Calculated properties

## cubic PbZrO3, started as Pmmm
DFT-PBE results
V/N: 14.7 Å³/atom
experiment: PbZrO3 (Pbam): volume = 14.25 Å³/atom (300 K, diffraction)

## TaCo (P-6m2)
MACE-MPA-0 (machine-learned potential) results
V/N: 14.6 Å³/atom

## TlCu4Se3 (P4/mmm)
revPBE results
V/N: 20.7 Å³/atom

## ZnGa2Te4 (Ama2)
DFT-PBE results
V/N: 31.6 Å³/atom

## ZrSi (F-43m), at 12 GPa
DFT-r2SCAN results
V/N: 24.4 Å³/atom
experiment: ZrSi (Cmcm) at ambient pressure: volume = 17.49 Å³/atom (diffraction)

## TaNb3O8 (Pmmm)
DFT-r2SCAN results
V/N: 11.8 Å³/atom

## TaNbVN3 (P3m1)
PET-MAD-S 1.6 (machine-learned potential) results
V/N: 10.1 Å³/atom

## B2NP (R3m)
PET-OMAD-S (machine-learned potential) results
V/N: 8.7 Å³/atom

## ε-InSe (P-6m2)
SevenNet-l3i5+D3(BJ) (machine-learned potential) results
V/N: 29.8 Å³/atom

## In3Al3N4P2 (P3m1), at 3 GPa
DFT-PBE results
V/N: 15.9 Å³/atom

## Sc2PtPdBi2 (R3m)
RPBE results
V/N: 23.7 Å³/atom

## Nb3W3C2N4 (Cm), +1.5% biaxial strain in the (001) plane
SevenNet-0 (machine-learned potential) results
V/N: 10.9 Å³/atom

## TiTe (Fm-3m)
SevenNet-0 (machine-learned potential) results
remark: not the ground state
V/N: 21.9 Å³/atom
experiment: TiTe (P63/mmc): volume = 20.34 Å³/atom (diffraction)

## KNa2BN2 (I4/mmm)
DFT-PBEsol results
V/N: 15.1 Å³/atom

## Hf3VWC5 (R3m)
DFT-r2SCAN results
V/N: 11.2 Å³/atom

## WMoN2 (Imm2), +1.2% biaxial strain in the (001) plane
DFT-PBE results
V/N: 10.4 Å³/atom

## AuCoSe2 (Amm2)
DFT-PBE results
remark: doubtful
V/N: 23.2 Å³/atom

## HfSi3C2Ge2 (P3m1)
rVV10 results
V/N: 15.6 Å³/atom

## GdN (Fm-3m)
DFT-PBEsol results
V/N: 14.9 Å³/atom
experiment: volume = 15.62 Å³/atom (diffraction)

## BN (P63/mmc)
vdW-DF-cx results
V/N: 8.8 Å³/atom
experiment: volume = 9.04 Å³/atom (diffraction)

## Pb3VMnO8 (R3m)
DFT-PBEsol results
V/N: 14.1 Å³/atom

## In2Ga2AsSb3 (Imm2), at 0.5 GPa
DFT-r2SCAN results
V/N: 26.4 Å³/atom

## Be2TeSe (P-4m2)
SCAN results
V/N: 19.7 Å³/atom

## Li3Bi (P63/mmc)
DFT-PBE results
V/N: 20.1 Å³/atom

## Co2Al (P-3m1)
SevenNet-l3i5 (machine-learned potential) results
V/N: 11.5 Å³/atom

## CrP2O7 (P21)
PBE+U results
V/N: 13.0 Å³/atom

## MoNb3O8 (Cm), at 6 GPa
MACE-MPA-0 (machine-learned potential) results
V/N: 13.7 Å³/atom

## Mo2SSe2Te (P3m1)
r2SCAN+D3(BJ) results
V/N: 20.8 Å³/atom

## Hf2ZrSiSe8 (Amm2)
PET-MAD-S 1.6+D3(BJ) (machine-learned potential) results
V/N: 25.4 Å³/atom

## CdHg2S3 (Cm)
DFT-PBEsol results
V/N: 25.3 Å³/atom

## B27 TiSi, at 5 GPa
DFT-PBE results
V/N: 14.4 Å³/atom

## α-Sn (Fd-3m)
SCAN results
V/N: 35.0 Å³/atom
experiment: volume = 34.19 Å³/atom (diffraction)